{"formula": "cubic BSb", "xc": "DFT (LDA)", "bulk modulus [GPa]": 111}
{"formula": "ZrWN", "sg": "No. 156", "xc": "PET-OMat-S (machine-learned potential)", "shear modulus (Hill average) [GPa]": 89.37, "Young's modulus (Hill average) [GPa]": 236.5, "elastic constant C11 [GPa]": 365.6, "elastic constant C12 [GPa]": 121.2, "elastic constant C13 [GPa]": 161.1, "elastic constant C33 [GPa]": 393.6}
{"formula": "NiWMoAl", "sg": "No. 216", "case": "keeping the TiWMoAl lattice", "xc": "DFT-r2SCAN", "computed band gap [eV]": 0.0}
{"formula": "LaGa6", "sg": "Pm-3m", "xc": "DFT (LDA)", "energy of formation [eV/atom]": 0.3}
{"formula": "phi-AgIn2", "sg": "I4/mcm", "xc": "DFT-PBE", "density of states within about 0.2 eV of the Fermi level [states/eV per atom]": 0.418}
{"formula": "cubic Li₂S", "case": "+3% isotropic strain within the (110) plane", "xc": "GW (G0W0 from PBE)", "computed smallest direct gap [eV]": 5.697}
{"formula": "NaIn₂", "sg": "No. 194", "xc": "DFT-r2SCAN", "energy of formation [eV/atom]": -0.2}
{"formula": "Ti₂RuAl", "sg": "No. 123", "xc": "DFT-r2SCAN", "computed band gap [eV]": 0.0}
{"formula": "inverse perovskite Sr₃NSb", "xc": "rev-vdW-DF2", "remark": "doubtful: the gap is so narrow that the bands may be crossed or inverted", "computed band gap [eV]": 0.1, "expt.": "band gap = 1.15 eV (powder, diffuse reflectance)"}
{"formula": "NaCl-type CaTe", "case": "-1% isotropic strain within the (111) plane", "xc": "PET-OMAD-S (machine-learned potential)", "energy relative to the unstrained cell [meV/atom]": 1.435, "mean in-plane stress, positive in tension [GPa]": -0.725}
{"formula": "wurtzite AlN", "sg": "No. 186", "case": "+2.4% isotropic strain within the (0001) plane", "xc": "GW (G0W0 from PBE)", "computed band gap [eV]": 5.2, "expt.": "unstrained AlN (adamantine, P63mc): band gap = 6.2 eV (300 K)"}
{"formula": "K₄Br₃F", "sg": "No. 221", "xc": "DFT-PBEsol", "volume [Å³/atom]": 32}